Computed values

[DFT (PBE)] Co6Ge6Li (space group P6/mmm): volume = 13 Å3/atom [measured: volume = 13.12 Å³/atom (diffraction)]
[SevenNet-0 (machine-learned potential)] Zn2SSe (space group R3m), -1.2% uniaxial strain along [0001]: volume = 22 Å3/atom
[DFT-LDA] ordered ZnS0.2Te0.8 (space group R3m): volume = 25 Å3/atom
[DFT (PBE)] CdS (space group P63mc): volume = 26 Å3/atom [measured: CdS (F-43m): volume = 24.81 Å³/atom (diffraction)]
[DFT (PBE)] CdCs6NiO2 (space group P-6m2), (10-10) in-plane biaxial strain of -0.5%: volume = 44 Å3/atom
[SevenNet-l3i5 (machine-learned potential)] AlCoIrTi (space group Pmmm), (010) in-plane biaxial strain of +2%: volume = 14 Å3/atom
[GFN1-xTB (tight binding)] ordered In0.5Ga0.5N (space group P3m1), (11-20) in-plane biaxial strain of +1.5%: volume = 15 Å3/atom
[DFT (PBEsol)] HfN (space group F-43m), (110) in-plane biaxial strain of +2%: volume = 15 Å3/atom [measured: unstrained HfN (Fm-3m): volume = 11.53 Å³/atom (diffraction)]
[PET-OMat-S (machine-learned potential)] InGa2Al5N8 (space group P-42m): volume = 12 Å3/atom
[DFT (PBE)] ordered Al0.5Ga0.5F3 (space group R-3), (0001) in-plane biaxial strain of +2.25%: volume = 12 Å3/atom
[PET-OMAD-S (machine-learned potential)] hcp Ru (space group P63/mmc), -0.75% biaxial strain in the (10-10) plane: volume = 13 Å3/atom [measured: unstrained Ru (P63/mmc): volume = 13.57 Å³/atom (diffraction)]
[PET-OMat-S (machine-learned potential)] Si4Ti3W (space group Pm), +0.5% uniaxial deformation along [100]: volume = 15 Å3/atom
[SCAN] body-centered tetragonal Sn (space group I4/mmm), -3.6% uniaxial deformation along [100]: volume = 27 Å3/atom [measured: unstrained Sn (I4/mmm): volume = 29.51 Å³/atom (diffraction)]
[DFT (PBEsol)] ordered Mg0.6Cd0.4O (space group Immm): volume = 11 Å3/atom
[rigid-ion Morse (force field)] ordered MnZr0.5Ti0.5O3 (space group R3), (0001) in-plane biaxial strain of -1.5%: volume = 12 Å3/atom
[DFT (PBEsol)] CdFeSi2 (space group Pmn21), at p = 6 GPa: volume = 15 Å3/atom
[PET-OMat-S (machine-learned potential)] HfMnO6Sr2 (space group P4/mmm), (001) in-plane biaxial strain of +1.2% (remark: not the ground state): volume = 13 Å3/atom
[DFT (PBE)] AuLi2Sn (space group F-43m), at p = 5 GPa: volume = 16 Å3/atom [measured: AuLi2Sn (F-43m) at ambient pressure: volume = 16.68 Å³/atom (diffraction)]
[DFT (PBE)] Ag2MnNi (space group P4/mmm): volume = 15 Å3/atom
[DFT (PBEsol)] CoIrRu2 (space group P-6m2): volume = 13 Å3/atom
[PET-OMat-S (machine-learned potential)] ordered W0.5Mo0.5N (space group P3m1): volume = 10 Å3/atom
[DFT (PBE)] L10 PdZn (space group P4/mmm), -2% uniaxial strain along [100]: volume = 14 Å3/atom [measured: unstrained PdZn (P4/mmm): volume = 14.06 Å³/atom (diffraction)]
[DFT (PBE)] NbSi8Ti2Zr (space group Pm), +2% uniaxial deformation along [100]: volume = 15 Å3/atom
[r²SCAN+rVV10] ordered Sn0.5Ge0.5S0.5Se0.5 (space group Pm), (001) in-plane biaxial strain of +3%: volume = 25 Å3/atom